Computed values

When the (010) surface of In2SbAs (Cm) (6.7 Å film) is calculated with DFT (PBEsol), the surface energy σ is 0.51 J m-2.
When PbMgSeTe (No. 160) is calculated with DFT-LDA, the hole effective mass m_h* harmonically averaged over directions is 0.253 m₀, the Voigt–Reuss–Hill shear modulus is 29.21 GPa, the E_Hill is 74.67 GPa, the C11 is 91.59 GPa and the C12 is 34.24 GPa.
When NdK3P2O8 (No. 11) is calculated with HSE03 (remark: doubtful), the theoretical widest gap in the density of states around E_F is 4.929 eV and the theoretical energy separation between the highest filled and lowest empty states is 4.929 eV.
We ran DFT (PBE) on the (11-20) CdPbTe2 surface (No. 166) (6.6 Å slab) and found that its IP is 4.47 eV.
We ran DFT (PBE) on the (001) GeTi2O6 surface (No. 5) (5.9 Å slab) (remark: doubtful: it includes the strain energy of another functional's geometry) and found that its surface energy σ is 1.44 J m-2.
We ran DFT (PBE) on NbGe2 (P6222) and found that its DOS within ~0.4 eV of E_F is 0.354 states/eV per atom.
We ran DFT (PBEsol) on the point defect Ti_Zr[0] in ordered Zr0.5Ti0.5O2 (No. 26) (cell size N_atoms = 24) and found that its mean outward displacement of first-shell atoms from the defect site is -0.124 Å and its largest displacement magnitude among host-lattice atoms is 0.351 Å.
We ran PET-OMat-S (machine-learned potential) on the point defect V_Pb[0] in PbSnTe2 (No. 129) (32-atom host supercell, chemical potentials taken from the elemental phases) and found that its E_form is 1.14 eV.
We ran DFT (PBE) on the (11-20) ordered Sc0.5Al0.5N surface (No. 160) (8.2 Å slab) and found that its electron affinity χ is 2.34 eV.
We ran PBE0@PBE on a sheet of BiSbSeTe2 (C2/m) (1 layer) and found that its electron affinity χ is 3.90 eV.
Measurements on RhCuO2 (R-3m) find a volume of 11.71 Å³/atom (diffraction). When delafossite RhCuO2 (No. 166) is calculated with PW91, the average volume per atom is 12.1 Å³ per atom.
When a nanosheet of VWSeS3 is calculated with DFT (PBE) (remark: doubtful), the E_vac − E_F is 5.45 eV.